Calculated properties

When SrAuZn in C2/m is calculated with DFT-r2SCAN, the interband ε2 (3 eV) is 6.0 and the interband ε2 (5 eV) is 4.8.
We ran DFT-r2SCAN on CuAgAuAl intermetallic in F-43m and found that its electrons per atom (filled shells, Al 3p) is 2.7 and its band centre from the Fermi level (filled shells, Al 3p) is -4.05 eV.
When silver sulfate (Ag2SO4) in Fd-3m is calculated with DFT-r2SCAN, the volume is 12 Å³ per atom. Experiment gives Ag2SO4 (Fddd) a volume of 13.40 Å³/atom (diffraction).
When the platinum copper germanide Pt2CuGe in Cmcm is calculated with DFT-r2SCAN, the reflectance (450 nm) is 51 %, the reflectance (550 nm) is 58 %, the reflectance (633 nm) is 60 % and the reflectance (650 nm) is 60 %.
When Sr6CuZn5 intermetallic in Cmmm is calculated with DFT-r2SCAN, the bulk modulus is 29 GPa.
When the lithium calcium manganese nitride Li3CaMnN3 in R-3 is calculated with DFT-r2SCAN, the mean Bader charge (Li) is 0.86 e, the mean Bader charge (Ca) is 1.48 e, the mean Bader charge (Mn) is 1.20 e and the mean Bader charge (N) is -1.75 e.
We ran DFT-r2SCAN on the magnesium rhodium zinc silicide Mg2Rh5ZnSi2 in P4/mbm and found that its quadrupole coupling size (Zn) is 2.72 MHz, its highest NQR line (Zn) is 0.816 MHz, its field gradient Vzz (Si) is 1.36 ×10²¹ V/m² and its field gradient's asymmetry (Si) is 0.62.
We ran DFT-r2SCAN on Ca2LaNi4In2 intermetallic in C2/m and found that its unscreened plasma energy of free electrons is 3.55 eV, its least unscreened plasma energy over polarisations is 2.52 eV, its lowest plasmon is 11.51 eV, its plasmonic quality −ε1/ε2 at 633 nm is 0.25, its sunlight absorbed by an opaque piece is 40 % and its daylight through a 10 nm film is 29 %.
When the hafnium tin antimonide Hf6SnSb2 in P-62m is calculated with DFT-r2SCAN, the wavelength (dip in reflectance) is 410 nm and the reflectance (dip in reflectance) is 34 %.
We ran DFT-r2SCAN on BaCa5Zn6 intermetallic in Cmmm and found that its colour CIELAB (L*) is 81, its colour CIELAB (a*) is -2, its colour CIELAB (b*) is 0.00 and its colour CIELAB (C*) is 2.
When BaGaF5 in P212121 is calculated with r2SCAN+SOC, the valence spin splitting is 2 meV and the conduction spin splitting is 0.00 meV.
We ran DFT-r2SCAN on the cesium rubidium silver fluoride Cs3Rb4AgF8 in C2/m and found that its energy of formation is -2.6 eV per atom.